Computed values

Fr2RbGaF6 in Fm-3m
functional: HSE06
unit-cell parameter a: 9.323 Å

ordered In0.25Al0.75P in P-4m2, Pb_In, substitution level 1/4
functional: r2SCAN
unit-cell parameter a: 3.949 Å
c: 11.26 Å
avg. dopant–NN distance (4 neighbors): 2.682 Å
relative change in mean atomic volume: 1.242 %

CuAl2O4 in I41/amd, Mn substituting for Cu, 1 in 4
functional: PBEsol
unit-cell parameter a: 5.730 Å
c: 8.079 Å
avg. dopant–NN distance (4 neighbors): 1.928 Å
relative change in mean atomic volume: 0.611 %

SnSi5 in P3m1, Ge_Si (site 5 of 10), substitution level 1/30
functional: r2SCAN
unit-cell parameter a: 3.960 Å
c: 19.75 Å
avg. dopant–NN distance (4 neighbors): 2.440 Å
relative change in mean atomic volume: 0.327 %

ScNbCo2Sb2 in Pmn21
functional: r2SCAN
unit-cell parameter a: 4.230 Å
cell length b: 8.452 Å
c: 5.980 Å

TiTaW2Co12 in Amm2, Zr_W (site 1 of 2), substitution level 1/4
functional: r2SCAN
unit-cell parameter a: 5.061 Å
cell length b: 7.159 Å
c: 10.12 Å
avg. dopant–NN distance (12 neighbors): 2.586 Å
relative change in mean atomic volume: 1.295 %

chalcopyrite AgGaS2 in I-42d, Bi substituting for Ag, 1 in 8
functional: HSE06
unit-cell parameter a: 5.860 Å
c: 10.38 Å
relative change in mean atomic volume: 2.287 %

Ba4Se2IBr in P2/m, S_Se (site 2 of 2), substitution level 1/8
functional: r2SCAN
unit-cell parameter a: 8.141 Å
cell length b: 4.708 Å
c: 8.323 Å
avg. dopant–NN distance (6 neighbors): 3.139 Å
relative change in mean atomic volume: -0.707 %

La3InO in R-3m, Tl_In, substitution level 1/7
functional: r2SCAN
unit-cell parameter a: 7.191 Å
c: 8.809 Å
avg. dopant–NN distance (12 neighbors): 3.600 Å
relative change in mean atomic volume: -0.007 %

MoO2Cl2, N substituting for O (site 2 of 2) in a sheet, 1 in 8
functional: HSE06
unit-cell parameter a: 3.954 Å
cell length b: 7.808 Å
thickness t measured between outermost atomic centres: 4.502 Å
average distance from the dopant site to its nearest neighbor: 1.758 Å
per-atom area change ΔA/A0: -0.317 %

BiGaTeO6 in P312
functional: HSE06
unit-cell parameter a: 5.153 Å
c: 5.015 Å
ρ: 7.232 g/cm3
mean NN distance: 1.979 Å
minimum nearest-neighbour distance: 1.921 Å
lab value: a = 5.107, c = 4.932 Å (single crystal)

In2AlPAs2 in P3m1
functional: r2SCAN
unit-cell parameter a: 4.163 Å
c: 20.50 Å

Pb4SSeTe2 in R-3m, Cl_Se, substitution level 1/4
functional: r2SCAN
unit-cell parameter a: 4.487 Å
c: 43.21 Å
avg. dopant–NN distance (6 neighbors): 3.185 Å
relative change in mean atomic volume: 0.365 %

stannite-type Cu2HgSnTe4, Ru_Cu, substitution level 1/8
functional: r2SCAN
unit-cell parameter a: 6.293 Å
c: 12.30 Å
avg. dopant–NN distance (4 neighbors): 2.542 Å
relative change in mean atomic volume: 0.505 %

MgMnF4 in P21/c, Br substituting for F (next to 1 Mg and 2 Mn), 1 in 24
functional: HSE06
unit-cell parameter a: 5.799 Å
cell length b: 4.881 Å
c: 5.752 Å
avg. dopant–NN distance (3 neighbors): 2.454 Å
relative change in mean atomic volume: 4.050 %

ZnIn2SnAs4 in I-42m, Ge_As, substitution level 1/16
functional: r2SCAN
unit-cell parameter a: 5.964 Å
c: 12.10 Å
avg. dopant–NN distance (4 neighbors): 2.580 Å
relative change in mean atomic volume: 0.023 %